DFT results

We ran vdW-DF-C09 on Ga4S2SeTe in Cm, no. 8 (ε_biax = -1% in the (100) plane) and found that its cell volume per atom is 24.4 Å3/atom. When S2Sc3Se2 in C2/m, no. 12 (+3% (001) biaxial strain, out-of-plane dimension fixed) is calculated with HISS+SOC, the calculated energy band gap is 0.00 eV. When HfMo2O8 in P-3m1, no. 164 (ε_biax = -2.4% in the (0001) plane) is calculated with HSE06+D3, the calculated energy band gap is 4.83 eV. When Al2Ga2P3Sb in R3m, no. 160 (sheared by +4.5% between the [0001] and [1-100] axes) is calculated with DFT-r2SCAN (remark: without LO-TO splitting), the top zone-centre optical mode is 446 cm⁻¹. We ran DFT-r2SCAN on AsIn2P in P2_1/m, no. 11 (remark: doubtful) and found that its electron effective mass m* is 0.06 mₑ. When Mg2SrS3 in P-3m1 is calculated with DFT-PBEsol, the Debye temperature from elastic constants is 436.4 K. When unstrained HfS2 (P-3m1) is measured, the band gap is 1.7 eV. When 1T-HfS2 in P-3m1 (+1.5% biaxial strain in the (0001) plane) is calculated with QSGW, the calculated energy band gap is 2.36 eV. We ran DFT-r2SCAN on GaInO4Zn in R3m, no. 160 (+2% (0001) biaxial strain, out-of-plane dimension fixed) and found that its average nearest-neighbor distance ⟨dNN⟩ is 2.010 Å, its minimum first-shell coordination distance d_min of O is 1.955 Å and its longest center-to-vertex distance in the O coordination polyhedron is 2.227 Å. We ran BLYP on MgTi3C in Pm-3m (remark: doubtful: it includes the strain energy of another functional's geometry) and found that its E_f is -0.41 eV per atom. When Ag2CuTaTe4 in P-42m is calculated with vdW-DF2, the Debye temperature from elastic constants is 126.3 K. We ran DFT-HSE06 on CoW in Pmma, no. 51 (ε_biax = -0.75% in the (001) plane) and found that its calculated energy band gap is 0.00 eV. When Ge3Si6Sn in I-4m2, no. 119 is calculated with DFT-r2SCAN, the lowest zone-center optical phonon frequency (negative if imaginary) is 69.68 cm⁻¹. When O2Sc2Se in P-3m1, no. 164 is calculated with TASK, the electron effective mass m* is 0.78 mₑ. When KTlCu4Nb2S8 in Pm (+2% biaxial strain in the (100) plane, other dimensions held) is calculated with DFT-HSE06, the calculated smallest direct gap is 2.520 eV. When HfZnZr in P6_3/mmc, no. 194 is calculated with PET-OMat-S (machine-learned potential), the elastic constant C44 is 47.77 GPa, the VRH Poisson's ratio is 0.310, the aggregate compressional wave velocity VP is 3.993 km/s, the shear sound speed (polycrystalline) is 2.095 km/s and the Debye temperature from elastic constants is 257.8 K. When GaTi3 in I4/mmm, no. 139 is calculated with PBEsol+DMFT, the maximum dynamically screened moment of a d shell in the paramagnetic state is 0.201 Bohr magnetons, the largest instantaneous d-shell magnetic moment is 1.663 Bohr magnetons and the mass enhancement m*/m is 1.210.